Computed values

[HSE06 hybrid DFT] (11-20)-oriented MgHgI2 surface (R-3m), 6.1 Å film: ionization energy = 6.37 eV
[HSE06 hybrid DFT] (110)-oriented double perovskite NaBa2O6I surface, 11.7 Å film: ionization energy = 6.68 eV
[r2SCAN meta-GGA] (11-20)-oriented SrZn2P2 surface (P-3m1), 6.1 Å film: ionization energy = 4.01 eV; vs measured: SrZn2P2 (P-3m1): ionisation energy 5 eV (powder, photoelectron yield spectroscopy)
[BEEF-vdW] (11-20)-oriented CsLiTlBi surface (R3m), 9.8 Å film: ionization energy = 3.28 eV
[DFT (PBEsol)] BiSbSeTe2, atomically thin sheet (remark: doubtful): ionization energy = 5.16 eV
[TM] WMoSSe3 (P21/m), atomically thin sheet, 1 layer (remark: doubtful): ionization energy = 5.54 eV
[DFT (PBEsol)] (010)-oriented Sr2PbSnO6 surface (P21/c), 11.8 Å film: ionization energy = 6.11 eV
[r2SCAN meta-GGA] (010)-oriented RuPSe surface (P21/c), 5.9 Å film: ionization energy = 5.06 eV